Simulation summary

rVV10 run on Hf1 Mg4 O8 Zr1 [#12] finished: calculated band gap Eg = 4.04 eV
HSE06 run on Al1 Ga1 O6 Sc2 [#187], (0001)-plane biaxial strain: -1% finished: calculated band gap Eg = 5.28 eV
PET-MAD-S 1.6 (machine-learned potential) run on Au1 Cu3 Sn4 [#5] finished: min. optical phonon freq. at Γ (imag. as negative) = 48.74 cm^-1
r2SCAN run on As8 Ga1 Sb7 [#6], fixed In7GaAs8 cell finished: density of states within about 0.4 eV of the Fermi energy = 0.332 states/eV per atom
PBEsol run on TaNb2N3 [Amm2], +0.75% uniaxial strain along [100] finished: a = 2.884 Å, cell length b = 2.927 Å, unit cell dimension c = 15.21 Å, theoretical density = 10.57 g cm⁻³, ⟨dNN⟩ = 2.215 Å, shortest N–neighbor distance in the first coordination shell = 2.206 Å
PBE run on Cd1 Mg1 S3 Zn1 [#156] finished: calculated minimum direct energy gap = 1.344 eV
WC run on Bi3 Sb1 [#8], +1.5% uniaxial strain parallel to [100] (remark: doubtful) finished: density of states within about 0.2 eV of the Fermi energy = 0.100 states/eV per atom
AM05 run on MoAl2 [Cmmm] finished: volume = 14.9 Å^3/atom
PBE run on Al5 Zn2 [#12], (001)-plane biaxial strain: +3% finished: density of states within about 0.2 eV of the Fermi energy = 0.383 states/eV per atom, avg. in-plane stress (+ = tension) = 3.426 GPa
PBE+U run on Bi1 Mn1 O5 V1 [#2] finished: volume = 15.0 Å^3/atom
PBEsol run on Mo3 N4 W1 [#187] finished: volume = 9.9 Å^3/atom
PBE run on Te [#12] (remark: doubtful) finished: density of states within about 0.2 eV of the Fermi energy = 0.519 states/eV per atom
PBEsol run on Au1 Pb4 [#227] finished: theoretical density = 10.69 g cm⁻³, ⟨dNN⟩ = 2.701 Å, a = 10.84 Å, minimum nearest-neighbour distance for Au = 2.701 Å
PBE run on O8 P2 Zn3 [#15], +1.6% uniaxial strain parallel to [010] (remark: doubtful) finished: reciprocal of the direction-averaged inverse hole effective mass = 3.400 m_0
r2SCAN run on Bi1 Na1 O6 Sn2 [#99] finished: volume = 13.5 Å^3/atom
PBE run on Ge1 Si1 [#160], (0001)-plane biaxial strain: +1.6% finished: ΔE vs. the undeformed cell = 6.153 meV atom⁻¹, avg. in-plane stress (+ = tension) = 2.710 GPa
r2SCAN run on AlBNP [P3m1], -1% biaxial strain in the (0001) plane finished: reciprocal of the direction-averaged inverse hole effective mass = 0.375 m_0, ΔE vs. the undeformed cell = 3.463 meV atom⁻¹, avg. in-plane stress (+ = tension) = -4.810 GPa
PBE run on zinc-blende GaP [F-43m] finished: B0 = 76 GPa [experiment: bulk modulus 88.7 GPa]
PBE run on Be1 Cu1 P1 [#129] finished: min. optical phonon freq. at Γ (imag. as negative) = -86.81 cm^-1
PW91 run on Ni2AuGe [Fm-3m] finished: calculated band gap Eg = 0.00 eV
SCAN run on vacancy-ordered double perovskite Cs2SnCl6 [#225] finished: volume = 31.0 Å^3/atom [experiment: volume 30.78 Å³/atom (diffraction)]
vdW-DF2 run on Ba2ZrSnO6 [P4/mmm] finished: calculated minimum direct energy gap = 2.442 eV [experiment: BaZr0.5Sn0.5O3 (alloy, Pm-3m): band gap 4.2 eV (UV-vis diffuse reflectance at room temperature)]
r2SCAN run on calcium-ferrite-type CaCo2O4, -0.5% uniaxial strain parallel to [100] finished: a = 8.736 Å, cell length b = 2.907 Å, unit cell dimension c = 10.28 Å, theoretical density = 5.646 g cm⁻³, ⟨dNN⟩ = 1.971 Å, shortest Ca–neighbor distance in the first coordination shell = 2.321 Å [experiment: CaCo2O4 (Pnma): a = 8.789, b = 2.901, c = 10.282 Å (powder X-ray diffraction, on the paper's own axes)]
PBEsol+U run on MgNiTi2O6 [R3] finished: electron band mass = 2.39 m_0
PET-OMAD-S (machine-learned potential) run on HfWTaC3 [P3m1] finished: elastic tensor component C44 = 212.8 GPa, Poisson's ratio (Voigt–Reuss–Hill average) = 0.264, speed of sound (longitudinal, polycrystalline) = 5.998 km s⁻¹, transverse acoustic velocity vT in polycrystalline form = 3.395 km s⁻¹, Debye temperature from elastic constants = 504.4 K
PBE+D3(BJ) run on Br4 Cu1 In1 [#12] finished: electron band mass = 0.39 m_0
LDA run on Ga1 In1 N2 [#156], P3m1 ordering, 50% unlike pairs finished: configurational energy relative to the ordered P3m1 structure containing 25% unlike pairs = -0.763 meV atom⁻¹
PBE+U run on Ag1 Mo2 Ni1 O8 [#15] finished: a = 9.553 Å, cell length b = 11.58 Å, unit cell dimension c = 5.112 Å, β (conventional cell) = 91.80 °
RPBE run on rock-salt TiN [Fm-3m] finished: volume = 9.8 Å^3/atom [experiment: volume 9.49 Å³/atom (diffraction)]
vdW-DF-C09 run on Co1 Cu1 [#166] (remark: doubtful: it includes the strain energy of another functional's geometry) finished: relative energy E_rel (reference: P2/m structure) = 3.02 meV atom⁻¹
r2SCAN run on zinc-blende InSb [#216] (remark: without LO-TO splitting) finished: highest phonon wavenumber at q = 0 (without LO–TO splitting) = 174 cm^-1 [experiment: highest zone-centre phonon 180 cm⁻¹ (zinc blende, Raman spectroscopy)]
PBE run on Ga3LuO6 [Cm] finished: volume = 12.4 Å^3/atom